HSE06 run on AlInO₃, 2D sheet finished: calculated VBM–CBM gap = 1.97 eV
LDA run on monoclinic CoSb₂, uniaxially strained by +2.4% along [100] finished: density of states N(E) averaged over approximately EF ± 0.4 eV = 0.291 states/eV per atom
PBE run on diamond cubic Si finished: compression modulus = 89 GPa; vs experimental value: bulk modulus = 99 GPa (experimental reference value)
PET-OMat-S (machine-learned potential) run on ZrMo2N3 (P6322) finished: atomic volume = 10.8 A^3/atom
LDA+U+SOC run on half-Heusler TiCoSb (F-43m) finished: wavenumber of the lowest-lying optical phonon at the Brillouin zone centre (negative if imaginary) = 245.6 1/cm
BLYP run on orthorhombic Ag₅CoSn₂ (Pmm2), under 2.5 GPa finished: total magnetic moment per atom = 0.15 μB per atom
PBE run on tetragonal As₂In₄PSb (P4̄2m) finished: heat of formation = -0.18 eV/atom
PBE run on γ-CuI (F4̄3m), under 2 GPa (remark: doubtful) finished: ε∞ (isotropic average) = 6.401; vs experimental value: CuI (F-43m) at ambient pressure: electronic permittivity = 4.84
mBJ run on Fe2Se3O9 (P63/m) (remark: not the ground state) finished: largest local magnetic moment (spin contribution) = 4.157 Bohr magnetons
PBEsol run on Cr4AlN3 (P63/mmc) finished: a-axis lattice constant = 2.837 Å, unit cell dimension c = 22.17 Å, volumetric mass density = 5.955 g/cm^3, mean nearest-neighbour distance = 2.061 Å
HSE06@PBE run on CaZnSeTe (P3m1) finished: calculated minimum direct energy gap = 2.285 eV
LDA run on tetragonal ClHg₂I (I4mm), under uniaxial strain of +3% in the [110] direction, other dimensions fixed finished: calculated VBM–CBM gap = 1.33 eV
PBE run on CsAu3AsCl (P3m1) finished: heat of formation = -0.39 eV/atom
PBE run on hexagonal MgTe₄Y₂ (P6̄m2), under biaxial strain of +2% in the (0001) plane, other dimensions fixed (remark: without LO-TO splitting) finished: highest optical phonon frequency at Γ = 242 1/cm
PBE run on LaNiO3 (R-3c) finished: atomic volume = 11.5 A^3/atom; vs experimental value: volume = 11.25 Å³/atom (diffraction)
EAM (force field) run on monoclinic Mo₂TaW₂ (C2/m), under biaxial strain of +0.8% in the (001) plane finished: atomic volume = 16.3 A^3/atom
PBEsol run on Cd2AsF (R-3m), at 10 GPa finished: volumetric mass density = 8.457 g/cm^3, avg. NN distance at the Cd site (14 neighbors) = 2.913 Å
HSE06@PBE run on cubic ClNa₃O (Pm3̄m), under biaxial strain of +1% in the (111) plane finished: calculated VBM–CBM gap = 3.61 eV
PBEsol run on Ga3AlO6 (Cm) finished: calculated minimum direct energy gap = 2.414 eV; vs experimental value: Al0.5Ga1.5O3 (alloy, monoclinic beta, C2/m): band gap = 5.15 eV (film, XPS energy loss onset)
MACE-MPA-0 (machine-learned potential) run on monoclinic MnPbTe₂ (C2/m) finished: compression modulus = 45 GPa
PBEsol run on rhombohedral C₂Ge₅Si (R3m), under biaxial strain of -2% in the (0001) plane finished: a-axis lattice constant = 3.509 Å, unit cell dimension c = 36.30 Å, volumetric mass density = 5.346 g/cm^3, mean nearest-neighbour distance = 2.112 Å, distance from carbon to the closest atom in its first coordination shell = 1.981 Å, longest C bond length in the first coordination shell = 2.113 Å
PBEsol run on orthorhombic CoCu₃ (Cmme) finished: a-axis lattice constant = 2.670 Å, cell parameter along the b axis = 4.078 Å, unit cell dimension c = 16.42 Å, volumetric mass density = 9.270 g/cm^3, mean nearest-neighbour distance = 2.415 Å
PBEsol run on trigonal AlGaNP (P3m1), uniaxially strained by -1.2% along [112̄0] finished: ΔE vs. the undeformed cell = 0.909 meV atom⁻¹, applied uniaxial stress (σ > 0 for tension) = -1.295 GPa
PBEsol run on trigonal C₂HfMo₂Nb (P3m1) finished: atomic volume = 13.4 A^3/atom
PBE run on cubic MgNiO₈Ti₄ (F4̄3m) finished: calculated VBM–CBM gap = 0.00 eV
PBE run on rhombohedral C₅Si₉ (R3m) finished: heat of formation = 0.45 eV/atom
PET-MAD-S 1.6 (machine-learned potential) run on orthorhombic SSe₂Sn₃ (Cmcm) finished: heat of formation = -0.42 eV/atom
MEAM (force field) run on rhombohedral Co₂Fe₂Ni (R3m), under biaxial strain of -3% in the (0001) plane finished: atomic volume = 10.9 A^3/atom
PET-OMAD-S (machine-learned potential) run on monoclinic AlBIn₂Sb₄ (Cm) finished: wavenumber of the lowest-lying optical phonon at the Brillouin zone centre (negative if imaginary) = 26.38 1/cm
PBE run on Hf5SiN8 (I-4) finished: a-axis lattice constant = 7.435 Å, unit cell dimension c = 6.651 Å, volumetric mass density = 9.326 g/cm^3, mean nearest-neighbour distance = 1.930 Å, distance from nitrogen to the closest atom in its first coordination shell = 1.791 Å, longest N bond length in the first coordination shell = 2.148 Å
PBE run on trigonal Cd₂SeTe₂Zn (P3m1), under biaxial strain of -1.6% in the (101̄0) plane finished: calculated minimum direct energy gap = 0.198 eV
PBEsol run on tetragonal FLaTe (P4/nmm) finished: wavenumber of the lowest-lying optical phonon at the Brillouin zone centre (negative if imaginary) = 72.48 1/cm